First-principles data

crystal, symmetry, case, functional, remark, result, expt.
Ni₃In, "Pm3̄m, No. 221", +1.5% shear deformation between [001] and [110], DFT-r2SCAN, -, mean nearest-neighbour distance 2.602 Å; shortest center-to-vertex distance in the Ni coordination polyhedron 2.602 Å; maximum distance from Ni to its first-shell neighbors 2.629 Å, -
PPbF7, P-1, -, DFT (LDA), doubtful: it includes the strain energy of another functional's geometry, E_form -2.72 eV/atom, -
CoNi₇B₄, "Amm2, No. 38", +2% strain applied along the [001] axis, SevenNet-0 (machine-learned potential), -, "E_strain 2.735 meV atom⁻¹; uniaxial stress (+ tensile, − compressive) 4.936 GPa", -
Y5CuIn4, P4/mmm, -, PET-OMat-S (machine-learned potential), -, shear modulus (VRH average) 29.23 GPa; aggregate Young's modulus Y (VRH) 75.07 GPa; elastic stiffness constant C11 87.80 GPa; elastic stiffness constant C12 36.58 GPa; elastic stiffness constant C13 49.30 GPa; elastic stiffness constant C33 75.97 GPa, -
Co₄CuSe₈, "F4̄3m, No. 216", -, DFT-r2SCAN, -, "near-Fermi-level density of states (DOS, window half-width ≈ 0.4 eV) 0.506 states/eV per atom", -
InAlSe₃, "Cmc2₁, No. 36", (010)-plane biaxial strain: -1.5%, HSE06+D3, -, average volume per atom 25.4 Å^3/atom, -
RePtS₃Se, "P3m1, No. 156", -, r2SCAN+rVV10, -, "near-Fermi-level density of states (DOS, window half-width ≈ 0.2 eV) 0.420 states/eV per atom; electron spin polarization in an energy window around E_F 83.08 %; highest spin magnetic moment among all atomic sites 0.730 μB", -
N, "R3̄c, No. 167", -, HSE06+D3, "doubtful: the pseudopotential, basis or grid may have caused an error", calculated smallest direct gap 9.628 eV, "N2 (Pa-3): optical gap 8.5 eV (film, 6 K, VUV absorption)"
Pd₇Li₃, "C2/m, No. 12", fixed Ni₇Li₃ cell, OFR2, "doubtful: a control may not isolate what it is meant to, or may not be quite as described", "near-Fermi-level density of states (DOS, window half-width ≈ 0.2 eV) 0.612 states/eV per atom", -
Pd₃Ge, "Pmmn, No. 59", -, DFT-PBEsol, -, calculated energy band gap 0.00 eV, -
Pd₂Cu₃Au₃, "P2/m, No. 10", -, SCAN, -, "near-Fermi-level density of states (DOS, window half-width ≈ 0.2 eV) 0.415 states/eV per atom", -
PtNb2S6, P-1, P-1 order, r2SCAN+D3(BJ), -, theoretical density 5.444 g/cm^3; mean nearest-neighbour distance 2.395 Å; unit-cell edge length a 6.729 Å; b-axis lattice constant 6.768 Å; c-axis length 8.952 Å, -